Q: What does r²SCAN+rVV10 give for orthorhombic MnSeO3 (Pnma)?
A: The modulus of rigidity (G) is 45 GPa and the Young's modulus is 116 GPa.

Q: What does r²SCAN give for orthorhombic ScReAl (Imma)?
A: The modulus of rigidity (G) is 78 GPa and the Young's modulus is 201 GPa.

Task: estimate the r²SCAN result for orthorhombic TiMoAs2 (Pmc21).
Answer: modulus of rigidity (G) 86 GPa and Young's modulus 215 GPa

Q: What does r²SCAN give for enargite-type Cu3PS4?
A: The modulus of rigidity (G) is 39 GPa and the Young's modulus is 102 GPa.

Task: estimate the r²SCAN result for hexagonal Hf3AlB8 (P6/mmm).
Answer: modulus of rigidity (G) 167 GPa and Young's modulus 405 GPa

Q: What does r²SCAN+rVV10 give for triclinic ordered Hf0.25Ti0.75O2 (P-1)?
A: The modulus of rigidity (G) is 87 GPa and the Young's modulus is 224 GPa.

Q: What does GGA-PBEsol give for defect pyrochlore CsW2O6?
A: The modulus of rigidity (G) is 88 GPa and the Young's modulus is 215 GPa.

Task: estimate the r²SCAN result for orthorhombic Sc2InTe4 (Cmcm).
Answer: modulus of rigidity (G) 20 GPa and Young's modulus 53 GPa

Task: estimate the r²SCAN result for monoclinic TaV2W2Si10 (C2).
Answer: modulus of rigidity (G) 166 GPa and Young's modulus 394 GPa

Task: estimate the r²SCAN result for trigonal CaU2O6 (P-3m1).
Answer: modulus of rigidity (G) 64 GPa and Young's modulus 168 GPa

Q: What does r²SCAN give for Co2AlGe (Fm-3m)?
A: The modulus of rigidity (G) is 97 GPa and the Young's modulus is 249 GPa.

Task: estimate the r²SCAN+rVV10 result for Nb2S (C2/m).
Answer: modulus of rigidity (G) 64 GPa and Young's modulus 167 GPa

Q: What does r²SCAN give for MnAu8 (I4/mmm)?
A: The modulus of rigidity (G) is 17 GPa and the Young's modulus is 49 GPa.

Task: estimate the GGA-PBEsol result for rhombohedral ordered Zr0.5Ti0.5N (R-3m).
Answer: modulus of rigidity (G) 169 GPa and Young's modulus 422 GPa

Q: What does r²SCAN give for orthorhombic CoAsS (Pmn21)?
A: The modulus of rigidity (G) is 110 GPa and the Young's modulus is 262 GPa.

Task: estimate the r²SCAN+rVV10 result for hexagonal Nd5GaBi3 (P63/mcm).
Answer: modulus of rigidity (G) 42 GPa and Young's modulus 102 GPa

Q: What does r²SCAN give for tetragonal FeGa (P4/mmm)?
A: The modulus of rigidity (G) is 75 GPa and the Young's modulus is 191 GPa.

Q: What does r²SCAN give for tetragonal Mn2Ag3 (P4/m)?
A: The modulus of rigidity (G) is 34 GPa and the Young's modulus is 91 GPa.

Task: estimate the r²SCAN+U+rVV10 result for HoVO3 (Pnma).
Answer: modulus of rigidity (G) 93 GPa and Young's modulus 244 GPa

Q: What does r²SCAN+U give for monoclinic Sr7Cu16TiO24 (C2)?
A: The modulus of rigidity (G) is 36 GPa and the Young's modulus is 96 GPa.

Q: What does r²SCAN+U give for calcite-type ScBO3?
A: The modulus of rigidity (G) is 86 GPa and the Young's modulus is 222 GPa.

Q: What does r²SCAN give for rhombohedral Sr3Ag2 (R-3)?
A: The modulus of rigidity (G) is 10 GPa and the Young's modulus is 27 GPa.

Q: What does r²SCAN give for orthorhombic Ca4(CN2)N2 (Pnma)?
A: The modulus of rigidity (G) is 32 GPa and the Young's modulus is 84 GPa.

Task: estimate the r²SCAN result for HfZr3 (P63/mmc).
Answer: modulus of rigidity (G) 46 GPa and Young's modulus 120 GPa

Q: What does r²SCAN give for Co16Si15P (Fm-3m)?
A: The modulus of rigidity (G) is 95 GPa and the Young's modulus is 251 GPa.

Q: What does r²SCAN give for orthorhombic ScNbB3 (Cmcm)?
A: The modulus of rigidity (G) is 210 GPa and the Young's modulus is 484 GPa.

Q: What does r²SCAN give for orthorhombic MnNi4 (Cmmm)?
A: The modulus of rigidity (G) is 100 GPa and the Young's modulus is 256 GPa.
Measurements on MnNi4 (alloy, Fm-3m) find a Young's modulus of 191 GPa (nanoindentation).

Q: What does r²SCAN give for triclinic Pd13Te2 (P-1)?
A: The modulus of rigidity (G) is 30 GPa and the Young's modulus is 84 GPa.

Task: estimate the r²SCAN+U result for ZrMoO4 (P2/c).
Answer: modulus of rigidity (G) 73 GPa and Young's modulus 197 GPa

Q: What does r²SCAN+rVV10 give for orthorhombic Pr2GaAl2Ge (Pmm2)?
A: The modulus of rigidity (G) is 59 GPa and the Young's modulus is 141 GPa.

Task: estimate the r²SCAN result for hexagonal ScMn6Ge6 (P6/mmm).
Answer: modulus of rigidity (G) 101 GPa and Young's modulus 244 GPa

Task: estimate the r²SCAN result for Co8Sn (I4/mmm).
Answer: modulus of rigidity (G) 84 GPa and Young's modulus 219 GPa